crystal & space group & case & experimental value & method & remark & volume [Å³/atom] \\
\hline
cubic sodium iodide & Fm-3m & - & volume = 33.90 Å³/atom (diffraction) & GGA-PBEsol & - & 32.9 \\
zinc-blende AlAs & F-43m & -1.5% biaxial strain in the (001) plane & unstrained AlAs (F-43m): volume = 22.67 Å³/atom (diffraction) & PBE+D3(BJ) & - & 22.4 \\
rhombohedral elemental antimony & R-3m & at 2 GPa & Sb (R-3m) at ambient pressure: volume = 29.99 Å³/atom (78 K, diffraction) & LDA & - & 27.8 \\
cadmium(II) telluride & - & - & volume = 34.01 Å³/atom (diffraction) & bond-order (force field) & - & 34.1 \\
lonsdaleite germanium & - & - & Ge (Fd-3m): volume = 22.64 Å³/atom (298 K, diffraction) & GGA-PBE & - & 23.9 \\
tetragonal Ta2RuCu & I4/mmm & - & - & AM05 & - & 14.9 \\
NiAs-type IrSn & P63/mmc & - & volume = 19.05 Å³/atom (diffraction) & PET-OMat-S (machine-learned potential) & - & 19.9 \\
3R-copper(I) gallium oxide & - & - & volume = 11.32 Å³/atom (diffraction) & PET-OMAD-S (machine-learned potential) & - & 10.9 \\
L10 TiGa & P4/mmm & - & - & GGA-PBEsol & - & 15.1 \\
trigonal TiHfCAs & P3m1 & - & - & GGA-PBEsol & - & 14.4 \\
tetragonal zirconium(II) hydride & - & - & volume = 9.25 Å³/atom (diffraction) & PET-MAD-S 1.6 (machine-learned potential) & doubtful: it relaxed to a cell whose proportions differ from the given one's by over 8% & 9.4 \\
tetragonal PbTiO3 & P4mm & -0.8% biaxial strain in the (001) plane & unstrained PbTiO3 (P4mm): volume = 12.68 Å³/atom (298 K, diffraction) & LDA & - & 12.1 \\
hexagonal HfWNb2N4 & P-6m2 & - & - & r²SCAN & - & 10.7 \\
tetragonal Al2PAs & P-4m2 & - & - & r2SCAN+rVV10 & - & 21.5 \\
antifluorite dimagnesium silicide & - & - & volume = 21.34 Å³/atom (diffraction) & GGA-PBEsol & - & 21.1 \\
cubic KLi3 & Fm-3m & - & - & GGA-PBEsol & - & 31.8 \\